Simulation summary

Q: What does r2SCAN+D4 give for chalcopyrite-type CuPN2?
A: The orientationally averaged electronic relative permittivity εr,∞ is 6.077, the static refractive index n(0) averaged over directions is 2.465 and the birefringence (ne − no) is -0.030.

Q: What does r2SCAN meta-GGA give for CdRu2Ba [R-3m, #166]?
A: The enthalpy of formation is 0.27 eV atom⁻¹.

Q: What does r2SCAN+D3(BJ) give for SrCaO2 [P4/mmm]?
A: The mean atomic volume is 15.4 A^3/atom.

Q: What does PET-MAD-S 1.6 (machine-learned potential) give for hexagonal WC [P-6m2] (remark: without LO-TO splitting)?
A: The highest optical phonon frequency at Γ is 594 cm^-1.

Task: estimate the PET-MAD-S 1.6 (machine-learned potential) result for HgCd3STe3 [P3m1, #156] (-0.5% uniaxial strain along [11-20]) (remark: without LO-TO splitting).
Answer: highest optical phonon frequency at Γ 262 cm^-1

Task: estimate the DFT (PBEsol) result for PdMoTi2 [Fm-3m, #225].
Answer: bulk resistivity at room temperature 11.1 uOhm cm

Q: What does DFT (PBEsol) give for 1T-palladium diselenide [P-3m1, #164] (+2% uniaxial strain along [0001])?
A: The near-Fermi-level density of states (DOS, window half-width ≈ 0.2 eV) is 0.416 states/eV per atom, the mean Fermi velocity ⟨vF⟩ is 5.789 10⁵ m/s, the elastic strain energy is 1.358 meV per atom and the uniaxial stress σ (positive in tension) is 1.149 GPa.

Task: estimate the DFT-LDA result for Cu6ZnGa [P-6m2].
Answer: near-Fermi-level density of states (DOS, window half-width ≈ 0.2 eV) 0.290 states/eV per atom

Q: What does HSE06 hybrid DFT give for GaCu2CaGe [I4mm, #107]?
A: The near-Fermi-level density of states (DOS, window half-width ≈ 0.2 eV) is 0.312 states/eV per atom.

Q: What does vdW-DF-cx give for IrTi4 [I4/m, #87]?
A: The enthalpy of formation is -0.46 eV atom⁻¹.

Q: What does EAM (force field) give for γ′-Ni3Al [Pm-3m] (+3.6% biaxial strain in the (110) plane)?
A: The elastic strain energy is 31.69 meV per atom and the average in-plane stress (tensile positive) is 12.21 GPa.

Q: What does DFT (PBEsol) give for MnBa2TeO6 [Fm-3m, #225] (remark: not the ground state)?
A: The mean atomic volume is 13.6 A^3/atom.
When it is measured, the volume is 13.84 Å³/atom (100 K, diffraction).

Task: estimate the DFT (PBEsol) result for BaNd3N [Pm-3m, #221].
Answer: mass density 7.601 g/cm³, average nearest-neighbor distance 2.726 angstrom, unit cell dimension a 5.034 angstrom and mean bond length between the Ba site and its 12 nearest neighbours 3.560 angstrom

Q: What does r2SCAN meta-GGA give for VAu3Te4 [P-43m, #215]?
A: The mean atomic volume is 30.5 A^3/atom.

Q: What does DFT-LDA give for sodium hydroselenide (NaHSe) [P21/m, #11]?
A: The low-frequency dielectric constant is 8.4.

Q: What does DFT (PBEsol) give for CsHBrI [Pm, #6]?
A: The Debye temperature ΘD from the average sound velocity is 103.0 K.

Q: What does HSE06 hybrid DFT give for GaNiTa [P-62m, #189]?
A: The near-Fermi-level density of states (DOS, window half-width ≈ 0.2 eV) is 0.243 states/eV per atom.

Q: What does vdW-DF3-opt1 give for CaWS4 [I41/a]?
A: The calculated electronic band gap is 0.77 eV.

Q: What does DFT-LDA give for trisilver arsenate (Ag3AsO4) [R3c, #161]?
A: The mean atomic volume is 13.6 A^3/atom.
Experiment gives Ag3AsO4 (P-43n) a volume of 14.31 Å³/atom (diffraction).

Task: estimate the HSEsol result for MgZrIrIn [F-43m].
Answer: calculated direct gap Eg,dir 1.814 eV

Q: What does HSE06 hybrid DFT give for Ba3SrO4 [Pm-3m]?
A: The enthalpy of formation is -2.57 eV atom⁻¹.

Task: estimate the BLYP result for Zr2Ta3TiN6 [R32, #155].
Answer: near-Fermi-level density of states (DOS, window half-width ≈ 0.4 eV) 0.422 states/eV per atom

Task: estimate the r2SCAN meta-GGA result for AlMn3V2 [P4/mmm, #123] (remark: doubtful).
Answer: enthalpy of formation -0.30 eV atom⁻¹

Q: What does HSE06 hybrid DFT give for AlGa3PAs3 [Pmm2, #25] (+1.5% biaxial strain in the (001) plane)?
A: The calculated direct gap Eg,dir is 1.747 eV.